Simulation summary

compound & symmetry & case & measured & theory & remark & result \\
\hline
IrSbAs & P21/c, #14 & C on the As site & - & r2SCAN with HSE06 band edges & further charges may be stable & ZPL (e⁻ capture at q = 0) 0.88 eV; relaxation energy E_rel (electron capture, initial charge 0) 0.49 eV; average phonon energy ⟨ħω⟩ for electron trapping at a defect of charge 0 20 meV; lower bound on the HR factor for electron capture at charge 0 24.4; configuration-coordinate crossing-point barrier for electron capture by the 0 charge state 0.08 eV; peak emission energy E_em for electron capture at charge 0 (if radiative) 0.39 eV \\
Au4Ca3(11-20) & R-3, #148 & terminated by Ca over Au and, on the other side, terminated by 2 Au over Ca & - & DFT (r2SCAN) & - & averaged surface energy E_surf 0.79 J m-2; average of the principal surface stresses (mean of both faces, tension positive) 0.8 N/m \\
β-tungsten disilicide(10-10) & - & terminated by half a layer of W over 2 Si, from the bulk band edges & - & DFT (r2SCAN) & - & E_vac − E_CBM 3.82 eV \\
In2Ag2Te3S(001) & C2, #5 & terminated by Te over In, from the bulk band edges & - & hybrid DFT (HSE06) & - & E_vac − E_CBM 4.60 eV \\
CdMgTe2 & Cm, #8 & Al on the Mg site, Wyckoff position 2a (0, 0, 0) & - & r2SCAN+rVV10 with HSE06 band edges & - & E(0/+) - E_VBM 2.36 eV; E_CBM - E(0/+) 0.03 eV \\
Al4CuPdY2(001) & Amm2, #38 & terminated by Y over 2 Al and Cu & - & DFT (r2SCAN) & - & workfunction 2.90 eV \\
Sb2S3 (antimony sulfide) & C2/m, #12 & - & Sb2S3 (Pnma): volume = 24.22 Å³/atom (128 K, diffraction) & r2SCAN+rVV10 & - & volume 25.6 Å³ per atom \\
Al4CO4 (aluminum tetraoxycarbide) & Cmc21, #36 & native O interstitial, growth conditions most conducive to defect formation & - & r2SCAN with HSE06 band edges & further charges may be stable & defect formation energy at mid-gap 4.59 eV \\
corundum-type indium(III) sulfide(0001) & - & terminated by In over 3 S, from the bulk band edges & - & DFT (r2SCAN) & - & E_vac − E_CBM 5.89 eV \\
ZrxNb1−xO2 (x = 0.75) & P21/c, #14 & substitutionally disordered alloy & - & DFT (r2SCAN) & - & mixing enthalpy 17.1 meV/atom; regular solution parameter Ω 0.273 eV per shared site; ρ 5.89 g/cc; relative volume of mixing ΔV_mix/V_Vegard 0.5 % \\
TaTe2 & R3m & - & - & hybrid DFT (HSE06) & - & calculated electronic band gap of a single layer 0.57 eV \\
Y3ONS2 & C2/m, #12 & P on the S site, on the 4i (0.36, 0, 0.53) site & - & r2SCAN with HSE06 band edges & - & E(2+/3+) - E_VBM 0.51 eV; E_CBM - E(2+/3+) 2.73 eV; E(-/0) - E_VBM 1.18 eV; E_CBM - E(-/0) 2.06 eV \\
Ga3CuAs2Te2(114) & P-4m2, #115 & terminated by Ga3CuAs2Te2 over Ga3CuAs2Te2 & - & r2SCAN+rVV10 & - & out-of-plane displacement of outer arsenic atoms (positive away from the slab centre) 0.15 Å; out-of-plane displacement of outer copper atoms (positive away from the slab centre) -0.50 Å \\
AgYSe2 & P212121, #19 & Sr on the Ag site, growth conditions most conducive to defect formation & - & r2SCAN with HSE06 band edges & - & defect formation energy at mid-gap 1.48 eV \\
half-Heusler SnAuSc & - & native Au interstitial, growth conditions most conducive to defect formation & - & r2SCAN with HSE06 band edges & - & E_form at the VBM (q = +1) 1.35 eV; E_form at the VBM (q = 0) 1.30 eV; E_form at the VBM (q = -1) 1.36 eV \\
MgMnGe2O6 & C2/c & (110) surface, ending in O over Mn, from the bulk band edges & - & hybrid DFT (HSE06) & - & E_vac − E_CBM 3.78 eV \\